First-principles data

[r2SCAN meta-GGA] trigonal BaSrPd2P2 (P-3m1, no. 164): resistivity from phonons at 300 K (in the basal plane) = 19.14 μΩ cm, resistivity from phonons at 300 K (along c) = 948.2 μΩ cm, electron-phonon coupling constant λ = 0.574, electrons' mean free path at 300 K = 7.779 nm
[DFT (PBEsol)] TaSi3C4 (P3m1) (remark: doubtful): resistivity from phonons at 300 K (in the basal plane) = 164.2 μΩ cm, resistivity from phonons at 300 K (along c) = 953.4 μΩ cm, electron-phonon coupling constant λ = 0.917, electrons' mean free path at 300 K = 1.373 nm
[r2SCAN meta-GGA] LaCuSb (P63mc), on the lattice of LaPtSb (remark: doubtful): resistivity from phonons at 300 K (in the basal plane) = 165.2 μΩ cm, resistivity from phonons at 300 K (along c) = 186.7 μΩ cm, electron-phonon coupling constant λ = 1.367, electrons' mean free path at 300 K = 1.012 nm
[r2SCAN meta-GGA] MgLaPd2Ga (I-4m2): resistivity from phonons at 300 K (in the basal plane) = 23.98 μΩ cm, resistivity from phonons at 300 K (along c) = 40.95 μΩ cm, electron-phonon coupling constant λ = 0.549, electrons' mean free path at 300 K = 4.930 nm
[r2SCAN meta-GGA] tetragonal YMgPd6 (P4/mmm, no. 123): resistivity from phonons at 300 K (in the basal plane) = 18.72 μΩ cm, resistivity from phonons at 300 K (along c) = 17.74 μΩ cm, electron-phonon coupling constant λ = 0.377, electrons' mean free path at 300 K = 9.188 nm
[r2SCAN meta-GGA] tetragonal CdHfZn (I4mm, no. 107): resistivity from phonons at 300 K (in the basal plane) = 13.42 μΩ cm, resistivity from phonons at 300 K (along c) = 31.54 μΩ cm, electron-phonon coupling constant λ = 0.337, electrons' mean free path at 300 K = 7.989 nm
[DFT (PBEsol)] tetragonal MgZr6Al (P4/mmm, no. 123) (remark: doubtful): resistivity from phonons at 300 K (in the basal plane) = 65.97 μΩ cm, resistivity from phonons at 300 K (along c) = 82.34 μΩ cm, electron-phonon coupling constant λ = 0.553, electrons' mean free path at 300 K = 2.852 nm
[DFT (PBEsol)] hexagonal LaSiAl (P6_3/mmc, no. 194): resistivity from phonons at 300 K (in the basal plane) = 24.89 μΩ cm, resistivity from phonons at 300 K (along c) = 40.67 μΩ cm, electron-phonon coupling constant λ = 0.164, electrons' mean free path at 300 K = 14.34 nm
[r2SCAN meta-GGA] trigonal Y2Pt3PdAl2 (P3m1, no. 156): resistivity from phonons at 300 K (in the basal plane) = 16.23 μΩ cm, resistivity from phonons at 300 K (along c) = 29.54 μΩ cm, electron-phonon coupling constant λ = 0.353, electrons' mean free path at 300 K = 8.260 nm
[r2SCAN meta-GGA] tetragonal Ti2TaPd (P4/mmm, no. 123): resistivity from phonons at 300 K (in the basal plane) = 18.07 μΩ cm, resistivity from phonons at 300 K (along c) = 41.45 μΩ cm, electron-phonon coupling constant λ = 0.540, electrons' mean free path at 300 K = 4.114 nm
[r2SCAN meta-GGA] hexagonal YHfPt4Ga2 (P-6m2, no. 187): resistivity from phonons at 300 K (in the basal plane) = 16.92 μΩ cm, resistivity from phonons at 300 K (along c) = 64.59 μΩ cm, electron-phonon coupling constant λ = 0.367, electrons' mean free path at 300 K = 7.669 nm
[DFT (PBEsol)] Zr3IrRh2Zn3 (P-62m) (remark: doubtful): resistivity from phonons at 300 K (in the basal plane) = 133.3 μΩ cm, resistivity from phonons at 300 K (along c) = 128.8 μΩ cm, electron-phonon coupling constant λ = 1.255, electrons' mean free path at 300 K = 1.280 nm
[r2SCAN meta-GGA] trigonal YGa2Ge2 (P-3m1, no. 164): resistivity from phonons at 300 K (in the basal plane) = 19.59 μΩ cm, resistivity from phonons at 300 K (along c) = 46.77 μΩ cm, electron-phonon coupling constant λ = 0.429, electrons' mean free path at 300 K = 8.282 nm
[DFT (PBEsol)] trigonal MoVN (P3m1, no. 156): resistivity from phonons at 300 K (in the basal plane) = 21.37 μΩ cm, resistivity from phonons at 300 K (along c) = 15.55 μΩ cm, electron-phonon coupling constant λ = 0.711, electrons' mean free path at 300 K = 3.545 nm
[r2SCAN meta-GGA] tetragonal BaCaMg (P4/nmm, no. 129): resistivity from phonons at 300 K (in the basal plane) = 38.49 μΩ cm, resistivity from phonons at 300 K (along c) = 52.35 μΩ cm, electron-phonon coupling constant λ = 0.325, electrons' mean free path at 300 K = 6.143 nm
[r2SCAN meta-GGA] Ta2WMo3 (P4/mmm): resistivity from phonons at 300 K (in the basal plane) = 4.245 μΩ cm, resistivity from phonons at 300 K (along c) = 4.936 μΩ cm, electron-phonon coupling constant λ = 0.201, electrons' mean free path at 300 K = 21.37 nm
[r2SCAN meta-GGA] tetragonal PtAl4Si (P4/mmm, no. 123): resistivity from phonons at 300 K (in the basal plane) = 18.96 μΩ cm, resistivity from phonons at 300 K (along c) = 20.42 μΩ cm, electron-phonon coupling constant λ = 0.393, electrons' mean free path at 300 K = 12.19 nm
[r2SCAN meta-GGA] Nb4ZnGaC2 (P-6m2): resistivity from phonons at 300 K (in the basal plane) = 31.16 μΩ cm, resistivity from phonons at 300 K (along c) = 140.7 μΩ cm, electron-phonon coupling constant λ = 0.402, electrons' mean free path at 300 K = 5.258 nm
[r2SCAN meta-GGA] TaB2 (I41/amd): resistivity from phonons at 300 K (in the basal plane) = 8.883 μΩ cm, resistivity from phonons at 300 K (along c) = 9.774 μΩ cm, electron-phonon coupling constant λ = 0.765, electrons' mean free path at 300 K = 6.975 nm; vs experiment: TaB2 (P6/mmm): resistivity = 14 μΩ cm (295 K, handbook value); TaB2 (hexagonal, P6/mmm): resistivity = 37 μΩ cm
[r2SCAN meta-GGA] tetragonal CaCuIn5 (P4/mmm, no. 123): resistivity from phonons at 300 K (in the basal plane) = 14.94 μΩ cm, resistivity from phonons at 300 K (along c) = 19.18 μΩ cm, electron-phonon coupling constant λ = 0.618, electrons' mean free path at 300 K = 7.816 nm
[r2SCAN meta-GGA] trigonal TiTaHfRu3 (P3m1, no. 156), in the TiTaNbRu3 lattice: resistivity from phonons at 300 K (in the basal plane) = 23.13 μΩ cm, resistivity from phonons at 300 K (along c) = 19.18 μΩ cm, electron-phonon coupling constant λ = 0.381, electrons' mean free path at 300 K = 10.51 nm
[r2SCAN meta-GGA] tetragonal Hf2MoSb (P4/mmm, no. 123): resistivity from phonons at 300 K (in the basal plane) = 39.62 μΩ cm, resistivity from phonons at 300 K (along c) = 22.24 μΩ cm, electron-phonon coupling constant λ = 0.507, electrons' mean free path at 300 K = 4.368 nm
[DFT (PBEsol)] tetragonal Co2HfSi2 (I4/mmm, no. 139): resistivity from phonons at 300 K (in the basal plane) = 18.50 μΩ cm, resistivity from phonons at 300 K (along c) = 7.581 μΩ cm, electron-phonon coupling constant λ = 0.217, electrons' mean free path at 300 K = 10.45 nm
[DFT (PBEsol)] tetragonal SrMgZnAl2 (I-4m2, no. 119), in the SrMgZnGa2 lattice: resistivity from phonons at 300 K (in the basal plane) = 14.53 μΩ cm, resistivity from phonons at 300 K (along c) = 10.57 μΩ cm, electron-phonon coupling constant λ = 0.326, electrons' mean free path at 300 K = 10.91 nm
[r2SCAN meta-GGA] hexagonal Zr6Si2Al (P-62m, no. 189), in the Zr6Ga2Al lattice: resistivity from phonons at 300 K (in the basal plane) = 179.4 μΩ cm, resistivity from phonons at 300 K (along c) = 56.12 μΩ cm, electron-phonon coupling constant λ = 0.835, electrons' mean free path at 300 K = 2.079 nm
[r2SCAN meta-GGA] fcc Ag, +3% (111) biaxial strain, out-of-plane dimension fixed: resistivity from phonons at 300 K (in the basal plane) = 2.443 μΩ cm, resistivity from phonons at 300 K (along c) = 2.300 μΩ cm, electron-phonon coupling constant λ = 0.185, electrons' mean free path at 300 K = 37.85 nm; vs experiment: unstrained Ag (Fm-3m): resistivity = 1.59 μΩ cm (DC), electron–phonon coupling constant = 0.1 (point-contact (transport-like) lambda, free-electron model, point-contact spectroscopy); unstrained Ag (fcc, Fm-3m): resistivity = 1.63 μΩ cm
[r2SCAN meta-GGA] Zr2InN (R3m): resistivity from phonons at 300 K (in the basal plane) = 25.47 μΩ cm, resistivity from phonons at 300 K (along c) = 63.53 μΩ cm, electron-phonon coupling constant λ = 0.391, electrons' mean free path at 300 K = 5.816 nm
[r2SCAN meta-GGA] tetragonal LaScPt2Zn (I-4m2, no. 119): resistivity from phonons at 300 K (in the basal plane) = 46.81 μΩ cm, resistivity from phonons at 300 K (along c) = 58.87 μΩ cm, electron-phonon coupling constant λ = 0.624, electrons' mean free path at 300 K = 3.328 nm
[r2SCAN meta-GGA] rhombohedral CaLaS2 (R-3m, no. 166), in the CaYS2 lattice: resistivity from phonons at 300 K (in the basal plane) = 21.70 μΩ cm, resistivity from phonons at 300 K (along c) = 27.69 μΩ cm, electron-phonon coupling constant λ = 0.339, electrons' mean free path at 300 K = 7.814 nm
[r2SCAN meta-GGA] tetragonal TiNb2Ru5Al2 (P4/mmm, no. 123): resistivity from phonons at 300 K (in the basal plane) = 13.26 μΩ cm, resistivity from phonons at 300 K (along c) = 42.34 μΩ cm, electron-phonon coupling constant λ = 0.373, electrons' mean free path at 300 K = 15.08 nm
[r2SCAN meta-GGA] hexagonal BaZnGa (P-6m2, no. 187) (remark: doubtful: two programs disagree under PBEsol): resistivity from phonons at 300 K (in the basal plane) = 33.68 μΩ cm, resistivity from phonons at 300 K (along c) = 313.5 μΩ cm, electron-phonon coupling constant λ = 0.633
[r2SCAN meta-GGA] tetragonal Ti2InAl (I-4m2, no. 119): resistivity from phonons at 300 K (in the basal plane) = 38.33 μΩ cm, resistivity from phonons at 300 K (along c) = 27.24 μΩ cm, electron-phonon coupling constant λ = 0.164, electrons' mean free path at 300 K = 9.281 nm